Within r2SCAN+D3(BJ), C2H3N in P21/c is found to have a lowest ω_opt(Γ) (< 0 if imaginary) of 80.41 cm^-1.

Within rev-vdW-DF2, C2H2BClF3N in P-1, no. 2 (under an applied pressure of 1.5 GPa) (remark: doubtful) is found to have a hole conductivity effective mass (directional harmonic mean) of 3.946 m_e.

Within r²SCAN, C6H28N6S6Si2 in P-1, no. 2 is found to have a lowest ω_opt(Γ) (< 0 if imaginary) of 42.81 cm^-1, a mean high-frequency relative permittivity of 3.086 and a static refractive index n(0) averaged over directions of 1.757.

Within HSE, HgZnSTe in R3m, no. 160 is found to have a calculated bandgap of 0.58 eV.

SrCuGe3 in I4mm, no. 107 was studied in PET-OMAD-S (machine-learned potential), where its Hill shear modulus equals 26.44 GPa, its VRH-averaged elastic modulus E equals 70.07 GPa, its c11 equals 88.95 GPa, its c12 equals 61.97 GPa, its c13 equals 47.51 GPa and its c33 equals 109.6 GPa.

In experiments on InAsO4 (phase not stated), the formation enthalpy is -233.8 kcal/mol (298 K). InAsO4 in P21/c, no. 14 was studied in LDA (remark: doubtful: it includes the strain energy of another functional's geometry), where its formation energy equals -1.64 eV atom⁻¹.

Within HSE, ZnGa2Po4 in Fmm2, no. 42 (remark: doubtful: it includes the strain energy of another functional's geometry) is found to have a ΔE relative to the I-4 configuration of 4.828 meV/atom.

Hf3ZrO2Te2 in P3m1, no. 156 was studied in RPA@r2SCAN, where its formation energy equals -1.34 eV atom⁻¹.

Hf2ZrS4Se2 in P-3m1, no. 164 was studied in revPBE0, where its calculated bandgap equals 1.41 eV.

Pd7Pb in Fm-3m, no. 225 (cell parameters taken from Ag7Pb) was studied in mBEEF, where its DOS within ~0.2 eV of E_F equals 1.484 states/eV per atom.

Sr2RhPt3Si4 in P-4m2, no. 115 was studied in GGA-PBEsol, where its c33 equals 194.9 GPa, its c44 equals 73.53 GPa, its ν (Hill average) equals 0.325, its longitudinal acoustic velocity (polycrystalline average) equals 4.669 km/s, its aggregate shear-wave velocity V_S equals 2.377 km/s and its θ_D from elastic constants equals 304.5 K.

In the lab, NiO (Fm-3m) shows a volume of 9.08 Å³/atom (diffraction). Within GGA-PBEsol, NiO in R-3m, no. 166 is found to have a mean atomic volume of 8.7 Å3/atom.

C6H6S6 in P21/c, no. 14 (under an applied pressure of 3 GPa) was studied in rVV10 (remark: doubtful), where its hole conductivity effective mass (directional harmonic mean) equals 3.506 m_e.

Within r2SCAN+D3(BJ), CuAlTe2 in Pm, no. 6 is found to have a bulk modulus B_0 of 25 GPa.

Within GGA-PBEsol, Pb5CdSeTe5 in P3m1, no. 156 (cell parameters taken from Pb5ZnSeTe5) is found to have an electron effective mass of 0.16 m_e.

CdZrO3 in R-3c, no. 167 was studied in N12, where its electron effective mass equals 0.42 m_e.